DFT results

r2SCAN predicts that TiCo3B2 (titanium cobalt boride) (P6/mmm, no. 191) (remark: the magnetic order is undecided) has a total magnetic moment per atom of 0.00 μB per atom.
PBEsol gives the (101) surface of FeGe2 (I4/mcm) a γ_surf of 1.30 J m⁻².
a test of r2SCAN+U's magnetic order (no splitting calculated) predicts that Li5Fe3Ti2O10 (lithium iron titanium oxide) (P1, no. 1) has a mean AM spin splitting at the HSE06 level of 0.000 eV.
r2SCAN gives MgSi3 (magnesium silicide) (P2_1/c, no. 14) a ΔHf of 0.00 eV/atom.
r2SCAN predicts that the (201) facet of W-Ni-Be compound WNiBe (Pnma, no. 62) (non-spin-polarized) has a γ_surf of 3.49 J m⁻².
PBEsol gives the Co-Al compound Co7Al6 (I4/mmm, no. 139) (remark: the magnetic order is undecided) a total magnetic moment per atom of 0.00 μB per atom.
r2SCAN+U gives MnAgSbO4F2 (P2_1/c, no. 14) an atomic volume of 12.2 A^3/atom.
r2SCAN predicts that the Fe-Pd-Pt compound Fe3Pd3Pt2 (C222, no. 21) has a ΔHf of -0.23 eV/atom.
r2SCAN+rVV10 predicts that Fe2S3 (R-3c) has an atomic volume of 16.7 A^3/atom.
HSE06 gives Cr16CoBeCd6S32 (P3m1, no. 156) a theoretical smallest valence-to-conduction band separation at the same k-point of 2.13 eV.
r2SCANh gives Ta4Hf2CaNaO12 (Pmmm, no. 47) a total magnetic moment per atom of 0.00 μB per atom.
r2SCAN gives Co3Pd3C (cobalt palladium carbide) (P31m, no. 157) a density ρ of 9.66 g cm⁻³, an atomization energy per atom of 4.60 eV/atom and a density of states at the Fermi level of 0.651 per eV per atom.
r2SCAN+rVV10 predicts that the Fr-Ra-Sr-Bi compound Fr2RaSrBi2 (Pmc2_1, no. 26) has a total magnetic moment per atom of 0.00 μB per atom.
PBEsol gives ScNi3H (scandium nickel hydride) (Pm-3m, no. 221) a shear modulus of 76 GPa and a Young's modulus (Y) of 199 GPa.
r2SCAN gives Zn3BN3 (R32, no. 155) (remark: the magnetic order is undecided) a max. atomic moment of 0.06 Bohr magnetons, a magnetisation μ0M of 0.04 T and an absolute value of the spin polarization at EF of 73 %.
r2SCAN gives NiInGe (nickel indium germanide) (I4_1/acd, no. 142) a ΔHf of -0.15 eV/atom.
r2SCAN+U predicts that the (010) facet of FeLiP2O7 (Aem2, no. 39) has an ionization potential of 5.34 eV.
r2SCAN predicts that ZrN (P63/mmc) has a theoretical bandgap of 0.00 eV. In experiments on ZrN (Fm-3m), the band gap is 0 eV (a metal, no gap).
r2SCAN+rVV10 gives K2AgHgAsSe (P-3m1) a bulk elastic modulus of 33 GPa.
r2SCAN predicts that Mo5Mn6Si8 (molybdenum manganese silicide) (Pnma, no. 62) (remark: the magnetic order is undecided) has a max. atomic moment of 2.76 Bohr magnetons, a magnetisation μ0M of 0.70 T, an absolute value of the spin polarization at EF of 0.00 % and a FM stabilisation energy against the most favourable competing order of 3 meV per magnetic atom.
r2SCAN gives TaTc2O9 (P-3m1) an atomic volume of 12.5 A^3/atom.
r2SCAN+rVV10 gives Ni3SnTe4 (C2/m) a total magnetic moment per atom of 0.00 μB per atom.
r2SCAN+rVV10 gives SiAs2Se5 (C2, no. 5) a ΔHf of -0.21 eV/atom.
r2SCAN gives the (100) facet of Ti-Mo-Fe compound TiMoFe4 (F-43m, no. 216) a γ_surf of 2.70 J m⁻².
r2SCAN gives CaNi2Si2 (calcium nickel silicide) (I4/mmm, no. 139) an atomic volume of 15.1 A^3/atom.
r2SCAN gives Zr2TiO6 (zirconium titanium oxide) (P-62m, no. 189) a total magnetic moment per atom of 0.00 μB per atom.
r2SCAN+U predicts that Cs2NiFeO4 (cesium nickel iron oxide) (C2, no. 5) has a ΔHf of -1.47 eV/atom.
r2SCAN gives LiMnNi4Ga2 (Pmmm) a density ρ of 7.69 g cm⁻³, an energy above the lowest-energy combination of other phases of 88 meV atom⁻¹, an atomization energy per atom of 3.90 eV/atom and a density of states at the Fermi level of 0.39 per eV per atom.
r2SCAN+rVV10 predicts that CuInAlTe4 (copper indium aluminum telluride) (I-4, no. 82) has an atomic volume of 30.6 A^3/atom.
r2SCAN+rVV10 predicts that Ti2ZnGeS6 (Imma, no. 74) has a theoretical bandgap of 0.05 eV.
r2SCAN gives La2Ge2VN5 (Cc, no. 9) (non-spin-polarized) a theoretical bandgap of 1.17 eV.
RPBE gives mattagamite (CoTe2) (compare: elements) a GGA-RPBE atomic volume of 22.76 A^3/atom, a formation energy computed using the RPBE functional of -0.109 eV/atom and a largest magnetic moment on any atom in GGA-RPBE of 0.81 Bohr magnetons. Experimentally, CoTe2 (Pnnm) has a volume of 21.60 Å³/atom (diffraction) and a formation enthalpy of -19.5 kcal/mol (measured at 603-723 K, corrected to 298 K with estimated heat capacity change, emf cell).